{"compound": "cubic F3Ti", "method": "LDA", "remark": "doubtful: the cell isn't fully relaxed", "density of states within about 0.4 eV of the Fermi level [states/eV per atom]": 0.514, "spin polarisation near the Fermi level [%]": 69.09, "highest zone-centre vibration of the computed cell [cm⁻¹]": 590.1, "largest spin moment on one atom [μB]": 0.866}
{"compound": "InGa3As2Sb2", "space_group": "Cmm2", "method": "PBE", "bulk modulus [GPa]": 48}
{"compound": "C", "system": "nanosheet, uniaxially strained in-plane by +2%, normal to a shortest lattice vector", "method": "revPBE", "calculated band gap [eV]": 0.00}
{"compound": "AlN", "space_group": "P-6m2", "method": "rev-vdW-DF2", "bulk modulus [GPa]": 103, "lab value": "AlN (P63mc): bulk modulus = 201 GPa (ceramic, hot pressed, 1% porosity)"}
{"compound": "Cd3Na2Te4", "space_group": "P-43m", "method": "LDA", "bulk modulus [GPa]": 34}
{"compound": "O6Os2Rb", "space_group": "Fd-3m", "system": "-1.5% [001] uniaxial strain", "method": "PET-MAD-S 1.6 (machine-learned potential)", "energy relative to the unstrained cell [meV/atom]": 1.684, "uniaxial stress, positive in tension [GPa]": -2.560}
{"compound": "AsIn6P5", "space_group": "R3", "method": "HSE06@PBE", "calculated band gap [eV]": 0.92}
{"compound": "zinc-blende CdTe", "space_group": "F-43m", "method": "PBEsol", "remark": "without LO-TO splitting", "top optical phonon [cm⁻¹]": 142, "lab value": "highest zone-centre phonon = 141 cm⁻¹ (Raman scattering)"}